InGaBi2, (001) film, about 15 Å thick by DFT-PBE => work function 4.4 eV
rhombohedral Bi2S3 (R-3m) by rev-vdW-DF2 => volume 26 Å³/atom [measured: Bi2S3 (Pnma): volume = 25.36 Å³/atom (diffraction)]
Hf3NbC4 (R-3m) by PET-OMat-S (machine-learned potential) => bulk modulus 243 GPa
2H-NbSe2 (P63/mmc), atomically thin sheet, 3-layer by LDA (VWN) => density of states within about 0.2 eV of the Fermi level 0.922 states/eV per atom